Computed values

* rhombohedral BiAlCdTe (R3m, rhombohedral): r²SCAN+rVV10 calculated Eg 0.44 eV
* orthorhombic Pt2Se3 (Pmmn, orthorhombic): optB86b-vdW calculated Eg 0.00 eV
* pyrite-type magnesium ditelluride: r²SCAN0 calculated Eg 2.75 eV
* Mg2ZnP2 (P3m1): DFT-HSE06 calculated Eg 1.65 eV
* monoclinic Fe3ZrSi2 (C2/m, monoclinic), treated as non-magnetic: DFT-r2SCAN calculated Eg 0.00 eV
* hexagonal ZnSr2SbP (P-6m2, hexagonal): DFT-HSE06 calculated Eg 0.00 eV
* tetragonal Dy2CaS4 (I-42d, tetragonal): DFT-HSE06 (remark: 4f levels left out) calculated Eg 3.07 eV
* orthorhombic MgBaTe2 (Pnma, orthorhombic): HSE06 with spin-orbit coupling calculated Eg 1.81 eV
* monoclinic AgClF (P21/c, monoclinic): DFT-HSE06 calculated Eg 1.83 eV
* ScTe2 (Immm): HSE06 with spin-orbit coupling calculated Eg 0.00 eV
* monoclinic Sn5Se4 (P21/c, monoclinic): DFT-HSE06 calculated Eg 0.35 eV
* CuZn2AlSe4 (I-42m): DD-RSH-CAM with spin-orbit coupling calculated Eg 2.90 eV
* tetragonal Ru2TmGe2 (I4/mmm, tetragonal): DFT-r2SCAN (remark: 4f levels left out) calculated Eg 0.00 eV
* rhombohedral rubidium tantalate (R3m, rhombohedral): DFT-HSE06 calculated Eg 3.81 eV
* CuMg2InSe4 (Cm): r²SCANh calculated Eg 0.89 eV
* trigonal Hf5K4O12 (P-3m1, trigonal): DD-RSH-CAM with spin-orbit coupling calculated Eg 6.08 eV
* Sr2MnSbO6 (I4/m): DFT-HSE06 calculated Eg 1.96 eV
* Cu2MgO4 (I41/amd): r²SCAN+U calculated Eg 1.01 eV
* pseudowollastonite-type strontium metasilicate: DD-RSH-CAM with spin-orbit coupling calculated Eg 8.92 eV
* monoclinic RuGaO4 (P21/c, monoclinic): DFT-r2SCAN calculated Eg 0.47 eV
* orthorhombic AlTm2S (Cmcm, orthorhombic): DFT-HSE06 (remark: 4f levels left out) calculated Eg 0.00 eV
* rhombohedral Ho2CCl2 (R-3m, rhombohedral): HSE06+D3 (remark: 4f levels left out) calculated Eg 1.61 eV
* trigonal Li2TeCl6 (P-31m, trigonal): DFT-HSE06 calculated Eg 3.43 eV
* cubic InBa2SbO6 (Fm-3m, cubic): DFT-HSE06 calculated Eg 2.74 eV
* thortveitite-type indium germanate (C2/m, monoclinic), treated as non-magnetic: DFT-r2SCAN calculated Eg 2.69 eV [expt.: In2Ge2O7 (C2/m): band gap 4.43 eV]
* trigonal Bi2SrO6 (P-31m, trigonal): evGW0 calculated Eg 3.32 eV [expt.: band gap 1.93 eV (PbSb2O6 type)]
* LaBS3 (Pna21): DFT-HSE06 calculated Eg 3.48 eV [expt.: band gap 3.18 eV]
* monoclinic CdCu2SiSeS3 (Cm, monoclinic): DFT-HSE06 calculated Eg 2.09 eV
* monoclinic Mg3TeSe2 (Cc, monoclinic): evGW0 calculated Eg 4.27 eV
* rhombohedral Bi3SbTe6 (R3m, rhombohedral): DFT-HSE06 calculated Eg 0.99 eV
* cubic HgMg3Te4 (P-43m, cubic): DFT-HSE06 calculated Eg 1.97 eV
* Zn3V2O8 (Cmce): DFT-HSE06 calculated Eg 4.33 eV [expt.: band gap 2.96 eV (powder, UV-vis absorption edge with integrating sphere)]